First-principles data

PBEsol run on Ca3CdO4 [Pm-3m] finished: Hill shear modulus = 73.51 GPa, Hill-averaged Young's modulus = 183.5 GPa, highest Γ-point phonon frequency of the simulation cell = 378.9 1/cm, mixing energy relative to CdO and CaO in the Fm-3m structure = -13.23 meV atom⁻¹, νH = 0.248, polycrystalline longitudinal sound velocity = 6.918 km s⁻¹
MACE-MPA-0 (machine-learned potential) run on cristobalite-type boron arsenate [I-4] finished: mean atomic volume = 12.3 Å³ per atom; vs measured: volume = 11.26 Å³/atom (diffraction)
r2SCAN run on Al3NP2 [P3m1], on the lattice of Ga3NP2 finished: calculated bandgap = 0.57 eV
PET-OMat-S (machine-learned potential) run on ZB indium phosphide finished: mean atomic volume = 26.5 Å³ per atom; vs measured: volume = 25.27 Å³/atom (diffraction)
PBEsol run on TiGe3 [I4/mmm] finished: enthalpy of formation = -0.13 eV atom⁻¹
r2SCAN run on MgCu2-type ScNi2 (remark: doubtful: it includes the strain energy of another functional's geometry) finished: enthalpy of formation = -0.49 eV atom⁻¹; vs measured: formation enthalpy = -129 kJ/mol, or -0.4457 eV/atom (powder, direct synthesis calorimetry)
PET-MAD-S 1.6 (machine-learned potential) run on RuWN [P4/nmm] finished: C44 = 59.53 GPa, νH = 0.341, polycrystalline longitudinal sound velocity = 5.871 km s⁻¹, transverse acoustic velocity vT in polycrystalline form = 2.884 km s⁻¹, θD from elastic constants = 427.4 K
WC run on Si2GeSn [P-4m2], (001) plane strained biaxially by -2% finished: mean atomic volume = 24.0 Å³ per atom
MS2 run on CsAu3Te2 [P-3m1] finished: calculated Eg (direct) = 2.361 eV
MACE-MPA-0 (machine-learned potential) run on Ag3OI [Pm-3m] finished: mean atomic volume = 19.8 Å³ per atom
PBE run on alpha-Sn [Fd-3m], at 6 GPa finished: mean atomic volume = 32.4 Å³ per atom; vs measured: Sn (Fd-3m) at ambient pressure: volume = 34.19 Å³/atom (diffraction)
PBEsol run on cubic NiP2 [Pa-3] finished: frequency of the lowest Γ-point optical mode (negative values denote imaginary frequencies) = 159.6 1/cm, mean coefficient of linear thermal expansion at T = 300 K = 6.926 ×10⁻⁶ K⁻¹, mean Gruneisen parameter ⟨γ⟩ (300 K) = 1.312
AM05 run on Ti2NbTaN4 [Cmmm] finished: average DOS within approximately ±0.2 eV of the Fermi level = 0.422 states/eV per atom
PBEsol run on Cs2PtC2 [P-3m1] finished: mean atomic volume = 28.2 Å³ per atom; vs measured: volume = 28.71 Å³/atom (diffraction)
r2SCAN run on θ-tantalum nitride [P-6m2], uniaxial ε_[0001] = +4.5%, ε⊥ = 0 finished: average nearest-neighbor distance ⟨dNN⟩ = 2.268 Å, shortest Ta–X distance (X in the first shell) = 2.268 Å, maximum first-shell Ta–neighbour separation r_max = 2.268 Å
PBEsol run on marcasite FeS2 [Pnnm] finished: calculated Eg (direct) = 1.232 eV
vdW-DF-cx run on body-centered cubic rubidium finished: average DOS within approximately ±0.2 eV of the Fermi level = 0.768 states/eV per atom, Fermi-surface average of vF = 7.964 10⁵ m/s, direction-averaged Drude plasma frequency = 4.342 eV, ρ × λ (directional average) = 21.86 10⁻¹⁶ Ω m²; vs measured: plasma energy = 3.65 eV (from optical plasma edge, core polarisation neglected)
GW (G₀W₀@PBE) run on 2H-SiC [P63mc] finished: calculated Eg (direct) = 4.999 eV; vs measured: SiC (3C, F-43m): smallest direct gap = 6.0 eV (298 K)
PBEsol run on Al5BN6 [P31m] finished: mean atomic volume = 9.6 Å³ per atom
PET-OMat-S (machine-learned potential) run on CdBeSSe [P3m1] finished: C44 = 22.58 GPa, νH = 0.304, polycrystalline longitudinal sound velocity = 4.595 km s⁻¹, transverse acoustic velocity vT in polycrystalline form = 2.440 km s⁻¹, θD from elastic constants = 291.8 K
PET-MAD-S 1.6 (machine-learned potential) run on La3ScN [Pm-3m] finished: K0 = 48 GPa
SevenNet-0 (machine-learned potential) run on TiHfCAs [P4/mmm] finished: K0 = 192 GPa
r2SCAN run on WRu2Al [Fm-3m] (remark: doubtful: the average over energy may be far from the value at the Fermi level itself, and can even change the other way) finished: average DOS within approximately ±0.2 eV of the Fermi level = 1.184 states/eV per atom
LDA run on Cr3Si-type Mo3Al finished: mean atomic volume = 14.6 Å³ per atom
PBE run on AgMo3 [P4/mmm] finished: enthalpy of formation = 0.42 eV atom⁻¹
LDA run on half-Heusler TiNiSi finished: hole conductivity effective mass (directional harmonic mean) = 1.172 mₑ, Hill shear modulus = 105.2 GPa, Hill-averaged Young's modulus = 264.6 GPa, C11 = 307.2 GPa, C12 = 119.9 GPa
r2SCAN run on AlB2N2P [I-4m2] finished: average electron effective mass = 0.36 mₑ
PBEsol run on scandium monoselenide [P6_3/mmc] finished: θD from elastic constants = 395.9 K
PBEsol run on hexagonal palladium monotelluride, uniaxial ε_[0001] = -3.6%, ε⊥ = 0 finished: ρ(300 K) = 18.8 μΩ-cm; vs measured: unstrained PdTe (NiAs-type hexagonal, P63/mmc): resistivity = 61.7 μΩ cm (single crystal, 300 K, four-probe resistivity)
HSE03 run on ScGaN2 [R-3m] finished: calculated bandgap = 2.41 eV
PBEsol run on MgHg2S3 [I-4m2] finished: volumetric mass density = 5.906 g cm⁻³, average nearest-neighbor distance ⟨dNN⟩ = 2.498 Å, a-axis lattice constant = 4.132 Å, lattice parameter c = 17.18 Å, mean bond length between the Hg site and its 4 nearest neighbours = 2.547 Å
PBEsol run on InGaNAs [P3m1] finished: frequency of the lowest Γ-point optical mode (negative values denote imaginary frequencies) = 39.52 1/cm